Crystal  Symmetry  System  Functional  Remark  Result  expt.
tantalum diselenide  -  neutral V_Se in a sheet, 36-atom simulation cell, Se-rich chemical potentials  r2SCAN  doubtful: it includes the strain energy of another functional's geometry  E_form 1.5 eV  -
yttrium niobate  P21  -  PBEsol  -  conduction-band effective mass 1.48 m_0  -
TiRuTe  F-43m  (110) facet, 8.6 Å thick film  PBEsol  -  theoretical energy gap 0.3 eV  -
rock-salt magnesium sulphide  Fm-3m  -  PBE+D3(BJ)  -  average volume per atom 17 Å³/atom  volume = 17.61 Å³/atom (diffraction)
aluminum antimonide  Cmcm  (100) facet, 5.5 Å thick film  PBE+D4+SOC  doubtful: it includes the strain energy of another functional's geometry  surface energy σ 0.6 J m⁻²  -
Mg3ZnGe4O12  C2  -  SevenNet-l3i5 (machine-learned potential)  -  ΔHf -2.0 eV atom⁻¹  -
GeSnO4  P21/c  (001) surface, 7.7 Å film  PBE+D3  doubtful: it includes the strain energy of another functional's geometry  surface energy σ 1.6 J m⁻²  -
ZnHfO2F2  Cm  -  PBEsol  -  density 7.923 g/cm3; mean nearest-neighbour distance 2.115 angstrom; average distance between Zn and its 8 nearest neighbours 2.304 angstrom  -
NaBi3  P63/mmc  (0001) facet, 5.6 Å thick film  AM05  -  vacuum work function 3.4 eV  -
MnPd4Zn  P21/m  (010) facet, 8.3 Å thick film  LDA  not the ground state; doubtful  spin polarization P close to the Fermi level -3.12 %  -
gallium(III) arsenide  I-4m2  S_As, -3% (001) epitaxial strain, dopant fraction 1/16  PBEsol  -  unit-cell parameter a 3.883 angstrom; c-axis lattice parameter 5.902 angstrom; average of the 4 shortest interatomic distances from the doping site 2.444 angstrom; lattice volume change on a per-atom basis 0.496 %  -
In3Ga2As5  Imm2  (100) facet, 6.3 Å thick film  r2SCAN  -  mean nearest-neighbour distance 2.518 angstrom; film thickness measured between the outermost atomic centers 4.865 angstrom; minimum nearest-neighbour distance 2.419 angstrom  -
O3-type sodium ferrite  -  (11-20) facet, 6.1 Å thick film  PBE  not the ground state  spin polarization P close to the Fermi level -100 %; largest on-site spin moment 2.316 Bohr magnetons  -
HfVH4  R-3m  neutral H vacancy (10-fold site), 24-atom cell, from the pure elements  MACE-MPA-0 (machine-learned potential)  -  E_form 0.6 eV  -
germanium carbide  P-6m2  atomically thin sheet, layer number N = 1  HSE06@PBE  -  ionization potential (IP) 5.2 eV  -
half-Heusler NbCoSb  -  Ga_Sb, site fraction 1/8  PBEsol  -  unit-cell parameter a 5.869 angstrom; average of the 4 shortest interatomic distances from the doping site 2.510 angstrom; lattice volume change on a per-atom basis -1.513 %  -
WMo2Se6  Cm  -  PET-OMat-S+D3(BJ) (machine-learned potential)  without LO-TO splitting  maximum zone-center phonon frequency (no LO-TO splitting) 337 cm⁻¹  -
CoNiB2  C2/m  -  PBE  -  N(E) within ~0.4 eV of EF 0.449 states/eV per atom  -
La2NiSi3  P-6m2  neutral V_Ni, 24-atom cell, μi = μi(pure element)  PET-OMat-S (machine-learned potential)  -  E_form 1.3 eV  -
Ag2GaSn  P-6m2  -  r2SCAN  -  theoretical energy gap 0.0 eV  -
CrNbSe4  Pmn21  sheet, 1 layer  PBE  -  vacuum work function 5.1 eV  -
titanium trisulfide  P21/m  -  HSE06  -  theoretical energy gap 1.1 eV  band gap = 1.3 eV
MgZnO2  P3m1  (11-20) facet, 4.9 Å thick film  PBE  -  electron affinity χ 3.5 eV  -
MoAl5  R-3c  Nb_Mo, site fraction 1/8  PBEsol  doubtful: it includes the strain energy of another functional's geometry  substitution energy E_sub -0.2 eV  -
Al6Te3Se2S  -  atomically thin sheet  WC  doubtful: the cell and its end members may not have kept one structure  ΔE_mix vs. isostructural 2D Al2TeSe and 2D Al2TeS -2.083 meV per atom  -
bismuth antimonide  R3m  (11-20) facet, 11.1 Å thick film  PBEsol+D3  doubtful: the gap is so narrow that the bands may be crossed or inverted  theoretical energy gap 0.0 eV  -
CoCrFeO4  Imma  -  PBE  not the ground state  ΔHf -1.4 eV atom⁻¹  -
NbTaC2  P4/mmm  (110) facet, 11.2 Å thick film  LDA  doubtful: it includes the strain energy of another functional's geometry  surface energy σ 2.0 J m⁻²  -
Ge13Si3  Cm  neutral Si vacancy (site 3 of 3), 32-atom cell, Ge-rich  PET-OMAD-S (machine-learned potential)  -  E_form 2.2 eV  -
CuInHfO4  Imma  -  MACE-MPA-0 (machine-learned potential)  -  polycrystalline Poisson's ratio ν (Hill average) 0.302; longitudinal sound velocity vl (polycrystalline) 5.086 km s⁻¹; vt (polycrystal) 2.707 km s⁻¹; elastic Debye temperature θD 386.1 K  -
Zn3S2Te  R3  -  SevenNet-0 (machine-learned potential)  -  average volume per atom 23 Å³/atom  -
ε-FeSi-type nickel monosilicide  -  (001) facet, 4.5 Å thick film  LDA  -  N(E) within ~0.2 eV of EF 0.382 states/eV per atom  -